{"compound": "monoclinic NbRh3Pd2", "space_group": "C2/m, monoclinic", "system": "no spin", "method": "r2SCAN meta-GGA", "volume [Å³/atom]": 14.6}
{"compound": "trigonal Co2Ir", "space_group": "P-3m1, trigonal", "method": "r2SCAN meta-GGA", "volume [Å³/atom]": 12.3}
{"compound": "orthorhombic La2YTaO5Se2", "space_group": "Cmcm, orthorhombic", "method": "r2SCAN meta-GGA", "density [g/cm³]": 6.20, "energy above competing phases [meV/atom]": 1, "cohesive energy [eV/atom]": 6.81}
{"compound": "orthorhombic NiCrO4(011) surface", "space_group": "Cmcm, orthorhombic", "method": "r2SCAN+U", "surface energy [J/m2]": 0.60}
{"compound": "Sr16Ta7MoO24N7F", "space_group": "Pm", "method": "r2SCAN meta-GGA", "formation energy [eV/atom]": -2.76}
{"compound": "monoclinic NiCo2Te6", "space_group": "C2/m, monoclinic", "method": "r2SCAN meta-GGA", "remark": "the magnetic order is undecided", "largest atomic moment [μB]": 0.39, "magnetisation [T]": 0.04, "size of the spin polarisation at Fermi level [%]": 19, "lead of parallel spins over the best other order [meV per magnetic atom]": 3}
{"compound": "tetragonal AgAl3As2S2", "space_group": "P-4m2, tetragonal", "method": "HSE06 with spin-orbit coupling where it matters, at 300 K", "density-of-states mass of the holes in HSE06 [mₑ]": 0.78}
{"compound": "FeCo2Pt6", "space_group": "P-31m", "method": "r2SCAN meta-GGA", "largest atomic moment [μB]": 3.41, "magnetisation [T]": 0.00, "size of the spin polarisation at Fermi level [%]": 0.00, "lead of parallel spins over the best other order [meV per magnetic atom]": -20}
{"compound": "K2Si2O5", "space_group": "P21/c", "method": "r2SCAN meta-GGA", "volume [Å³/atom]": 16.1, "expt.": "K2Si2O5 (Cc): volume 15.15 Å³/atom (150 K, diffraction)"}
{"compound": "orthorhombic Na2PdSe2", "space_group": "Immm, orthorhombic", "method": "DD-RSH-CAM with spin-orbit coupling", "calculated excess of the least direct gap over the band gap by DD-RSH-CAM [eV]": 0.96}
{"compound": "rhombohedral LiLa2CoO6", "space_group": "R-3, rhombohedral", "method": "r2SCAN meta-GGA", "calculated least direct gap [eV]": 0.39}
{"compound": "rhombohedral Cd2AlTaO6", "space_group": "R-3, rhombohedral", "method": "r2SCAN meta-GGA", "volume [Å³/atom]": 11.0}
{"compound": "Sr3(AsO4)2", "space_group": "R-3m", "method": "r2SCAN+rVV10", "bulk modulus [GPa]": 97}
{"compound": "orthorhombic BiInSn2O8", "space_group": "Immm, orthorhombic", "method": "r2SCAN meta-GGA", "formation energy [eV/atom]": -1.57}
{"compound": "monoclinic ordered K0.5Li0.5Ni3SbO6", "space_group": "C2/m, monoclinic", "method": "r2SCAN+U", "mean surface energy of the equilibrium shape [J/m²]": 0.68, "share of the equilibrium shape on its main form of face [%]": 55, "flatness of the equilibrium shape": 2.85, "elongation of the equilibrium shape": 1.02, "sphericity of the equilibrium shape": 0.76, "formation energy of a 5 nm particle [eV per atom]": -1.418}
{"compound": "RbCuZrS3", "space_group": "P21/m", "method": "HSE06 hybrid DFT", "calculated least direct gap [eV]": 1.39, "calculated band gap with spin-orbit coupling [eV]": 1.33, "expt.": "RbCuZrS3 (Cmcm): band gap 1.44 eV (diffuse reflectance)"}